Computed values

## orthorhombic SnSe (Pnma, #62)
rev-vdW-DF2 results
theoretical density: 6.027 g/cm³
mean distance to the closest neighbouring atom: 2.779 Å
lattice constant a: 11.66 Å
cell length b: 4.202 Å
lattice parameter c: 4.447 Å
⟨d⟩ from the Sn site to its 3 NNs: 2.814 Å
expt.: density 6.179 g/cm³, a = 11.48 Å (orthorhombic Pnma, Pnma setting, powder X-ray diffraction, on the paper's own axes)

## Hf2Zr2C3N (R3m)
DFT (PBEsol) results
density of states within about 0.2 eV of the Fermi energy: 0.160 states/eV per atom